When matlockite-type SrFCl (P4/nmm) is calculated with PET-MAD-S 1.6 (machine-learned potential), the average volume per atom is 19.9 Å3/atom. When it is measured, the volume is 19.74 Å³/atom (diffraction).